First-principles data

formula  space group  case  functional  remark  result  experiment
AuCu3O8  Amm2  -  DFT-PBE  -  crystallographic density Dx 5.846 g/cm3; average nearest-neighbor distance 1.910 Å; a-axis length 9.750 Å; b 2.896 Å; c-axis length 10.37 Å; mean Au-site bond distance (CN = 6) 2.012 Å  -
CaCuV4O12  P-1  under biaxial strain of +0.75% in the (001) plane  DFT-PBE  -  magnetic moment per atom 0.06 μB per atom  -
O2-LiCoO2  P63mc  -0.75% biaxial strain in the (0001) plane  MACE-MPA-0 (machine-learned potential)  -  cell volume per atom 8.4 Å³/atom  unstrained LiCoO2 (R-3m): volume 8.06 Å³/atom (diffraction)
TaVNbCN2  Amm2  under biaxial strain of +3% in the (010) plane  DFT-r2SCAN  -  cell volume per atom 11.3 Å³/atom  -
AgAlO2  P63/mmc  under biaxial strain of +1.5% in the (0001) plane  PBE+D3(BJ)  doubtful  hole effective mass (harmonic mean over directions) 2.411 m0  -
Sr2TiGeO6  Fm-3m  -  PBEsol+U  -  calculated energy band gap 2.99 eV  -
TaNbO4  Cmmm  -  rSCAN  -  calculated energy band gap 0.00 eV  -
In8TeSeS6  Cm  -1.5% biaxial strain in the (010) plane  PET-OMat-S (machine-learned potential)  -  cell volume per atom 27.5 Å³/atom  -
Cs2CuInBr6  P4/mmm  -  SevenNet-l3i5 (machine-learned potential)  without LO-TO splitting  highest-frequency Γ mode without LO–TO splitting 165 1/cm  -
TiCoSi  P-62m  under biaxial strain of -0.5% in the (0001) plane  DFT-PBE  -  calculated energy band gap 0.00 eV  -
AlNbO4  P-4m2  -  HSEsol  -  calculated smallest valence-to-conduction band gap at the same k-point 3.603 eV  -
bcc W  -  -  SCAN  -  C44 138.4 GPa; isotropic Poisson ratio (VRH) 0.301; vL (polycrystal) 5.276 km/s; isotropic aggregate VS 2.813 km/s; Debye characteristic temperature from elastic data 375.5 K  C44 151 GPa (bcc, single crystal, 298 K), Poisson's ratio 0.29 (soft), longitudinal speed of sound 5.2 km/s (298 K), transverse speed of sound 2.89 km/s (ultrasonic), Debye temperature 383 K (calorimetric, limit T to 0 K)
ZrSi7C8  Pm  -  DFT-r2SCAN  without LO-TO splitting  highest-frequency Γ mode without LO–TO splitting 899 1/cm  -
PbZnTe2  P-4m2  -  DFT-PBE  -  cell volume per atom 38.5 Å³/atom  -
BiRuFe2O6  R3  -  DFT-PBEsol  doubtful  a-axis length 5.284 Å; c-axis length 14.01 Å; crystallographic density Dx 7.613 g/cm3; average nearest-neighbor distance 1.978 Å  -
MnFe2  C2/m  -2.4% biaxial strain parallel to (010), zero out-of-plane strain  MEAM (force field)  -  strain energy per atom 14.43 meV atom⁻¹; half-trace of the in-plane stress tensor (compression negative) -8.512 GPa  -